DFT results

| Formula | Symmetry | Case | Functional | Result | lab value |
|---|---|---|---|---|---|
| Ag1 Au1 Cu2 Sn2 | #107 | - | PET-OMat-S (machine-learned potential) | lowest q = 0 optical phonon frequency ν_opt (minus sign if imaginary) 49.63 cm-1 | - |
| B27 FeB | - | - | r²SCAN | N(E) within ~0.2 eV of E_F 0.463 states/eV per atom; spin polarization near E_F -48.57 %; largest atomic spin magnetic moment 2.283 μ_B | ordered moment 1.1 μB (for Fe, 4 K, magnetisation) |
| Mo1 Se8 W3 | #44 | +1% biaxial strain in (001), no Poisson relaxation | r²SCAN+rVV10 | calculated band gap 0.97 eV | - |
| N5 Nb3 Ta2 | #12 | at a pressure of 16 GPa | GGA-PBEsol | N(E) within ~0.2 eV of E_F 0.359 states/eV per atom | - |